Q: What does PBE give for a (010) slab of HfTiO4 (P2/c, No. 13) (11.2 Å film)?
A: The ionization potential is 7.66 eV.

Task: estimate the PBEsol result for a neutral V_Pt center in LiMgPtSn (F-43m, No. 216) (32-atom cell).
Answer: average nearest-neighbor outward relaxation at the defect site -0.035 angstrom and maximum displacement of a host atom from its unrelaxed position 0.075 angstrom

Q: What does PBEsol give for an isolated sheet of MnBi2Te4 (under +0.8% of biaxial strain in its plane)?
A: The E_vac − E_CBM is 4.15 eV.

Task: estimate the SCAN result for InGaAl2O6 (R3, No. 146).
Answer: calculated maximum gap around the Fermi energy 3.845 eV and calculated energy gap between occupied and unoccupied states 3.845 eV

Q: What does PBEsol+D3 give for a (001) slab of GeSiO4 (P2_1/c, No. 14) (4.7 Å film) (remark: doubtful: it includes the strain energy of another functional's geometry)?
A: The surface energy is 1.60 J/m2.

Q: What does PBEsol give for Ge4S3Se5 (C2, No. 5)?
A: The directionally averaged hole effective mass (harmonic mean) is 1.694 mₑ.

Q: What does PET-OMat-S (machine-learned potential) give for CoAu3Cu2Sn6 (P-3m1, No. 164) (remark: without LO-TO splitting)?
A: The highest Γ-point phonon frequency is 245 cm⁻¹.

Task: estimate the r²SCAN result for a (100) slab of Zr2Zn (I4/mmm, No. 139) (4.9 Å film).
Answer: density of states within about 0.2 eV of the Fermi energy 1.027 states/eV per atom

Q: What does PBEsol give for a W_Nb center in NbMoCN (P3m1, No. 156) (1 in 9)?
A: The density of states within about 0.4 eV of the Fermi energy is 0.305 states/eV per atom.

Task: estimate the PET-MAD-S 1.6 (machine-learned potential) result for SnGe2SeTe2 (P3m1, No. 156).
Answer: E_f -0.16 eV atom⁻¹

Task: estimate the LDA result for a Ge_In center (site 2 of 3) in In3GaSe4 (P3m1, No. 156) (8.33% Ge) (remark: doubtful: the moment doesn't fit the electron count, so bands are partly filled on this k-mesh).
Answer: total spin magnetic moment of the cell 0.535 μB and largest on-site spin moment 0.105 μB

Q: What does PBE+D3 give for a Pb_Al center (site 8 of 8) in Al8Se7S (Cm, No. 8) (1 in 16) (remark: doubtful: it includes the strain energy of another functional's geometry)?
A: The substitution energy E_sub is 1.86 eV.

Task: estimate the r²SCAN result for WMoGeSi3 (Amm2, No. 38).
Answer: lattice constant a 4.577 angstrom, length of lattice vector b 4.581 angstrom, lattice parameter c 7.907 angstrom, ρ 8.746 g/cc, mean NN distance 2.601 angstrom and shortest nearest-neighbor distance 2.575 angstrom

Task: estimate the SevenNet-l3i5 (machine-learned potential) result for LaYAl6 (P-6m2, No. 187).
Answer: K_0 68 GPa

Q: What does r²SCAN give for the (110) surface of B2 AuZn (Pm-3m) (11.2 Å film)?
A: The calculated energy band gap is 0.00 eV.
Experiment gives bulk AuZn (CsCl type, Pm-3m) a band gap of 0 eV (a metal, no gap).

Q: What does PBE give for a neutral Ge-on-P antisite in a sheet of MnP2GeSe6 (30-atom cell)?
A: The total spin magnetic moment of the cell is 14 μB and the largest on-site spin moment is 4.373 μB.

Q: What does r²SCAN give for HfZr4O10 (I4/m, No. 87)?
A: The calculated energy band gap is 3.97 eV.

Task: estimate the LDA result for a sheet of SnGeBi4Se8.
Answer: calculated energy band gap 0.00 eV

Task: estimate the LDA result for a Si_Ga center in InGaZnO4 (R3m, No. 160) (25% Si).
Answer: calculated maximum gap around the Fermi energy 1.049 eV and calculated energy gap between occupied and unoccupied states 0.000 eV
When undoped InGaZnO4 (R-3m) is measured, the band gap is 3.27 eV (powder, optical gap).

Q: What does PET-OMat-S (machine-learned potential) give for a neutral Ti vacancy (next to 6 S) in Ti2S3Se (P3m1) (24-atom cell, from the pure elements) (remark: doubtful: it includes the strain energy of another functional's geometry)?
A: The ΔE_f is 4.94 eV.

Task: estimate the revPBE result for a sheet of NiClI (R3m) (1 layer) (remark: doubtful).
Answer: E_vac − E_CBM 4.62 eV

Q: What does PBE+D3 give for a (100) slab of Li2AgCd (F-43m, No. 216) (4.6 Å film)?
A: The calculated energy band gap is 0.00 eV.

Task: estimate the LDA result for a sheet of Ga4TeSeS2 (remark: doubtful: it includes the strain energy of another functional's geometry).
Answer: E_f -0.51 eV atom⁻¹

Task: estimate the GFN1-xTB (tight binding) result for SiGe5C6 (P31m, No. 157).
Answer: longitudinal sound velocity v_l (polycrystalline) 7.564 km/s, transverse wave speed c_T in a polycrystalline solid 4.428 km/s and Θ_D (elastic) 627.2 K